Computed values

Within PBEsol+DMFT, Fe2 Pd7 Pt3 (C2/m, No. 12) is found to have a largest long-lived d-shell local moment in the paramagnetic state of 3.011 μ_B and an instantaneous d-shell moment (maximum over sites) of 3.125 μ_B.
Al1 Na1 O4 Si1 (I-4, No. 82) was studied in DFT-PBEsol, where its total (electronic + ionic) dielectric constant equals 5.4. Experimentally, Al1 Na1 O4 Si1 (nepheline, P63) has a static permittivity of 6.2 (at 50 Hz).
Within TM, TiAl3-type VPt3 ([001] axis strained uniaxially by -2%) is found to have a calculated electronic band gap of 0.00 eV.
Within DFT-PBEsol, tetragonal molybdenum(IV) oxide (+1.5% (110) biaxial strain, out-of-plane dimension fixed) is found to have a density of states N(E) averaged over approximately E_F ± 0.2 eV of 0.409 states/eV per atom, a spin polarization ratio near the Fermi energy of 42.73 %, a highest spin moment of any atom of 1.311 μ_B, an energy difference ΔE with respect to the unstrained lattice of 9.116 meV/atom and a mean in-plane normal stress in the tension-positive convention of 8.830 GPa.
Ba2 La1 O6 Ru1 (P-1, No. 2) was studied in DFT (r2SCAN), where its volume per atom equals 15.7 A^3/atom. When it is measured, the volume is 15.59 Å³/atom (diffraction).
Within hybrid DFT (HSE06), ordered Ag2Si0.5Ge0.5S3 (P1, No. 1) is found to have a calculated direct band gap of 2.004 eV.
Within r2SCAN+D3(BJ), CrO2Cl2 (P21) (at 1 GPa) is found to have a volume per atom of 19.2 A^3/atom.
Li3YAs2 (P-3m1) was studied in DFT-PBEsol, where its isotropic shear modulus μ (Hill approximation) equals 49.04 GPa, its Hill Young's modulus E_H equals 114.8 GPa, its C11 equals 132.3 GPa, its C12 equals 23.49 GPa, its C13 equals 22.79 GPa and its C33 equals 120.8 GPa.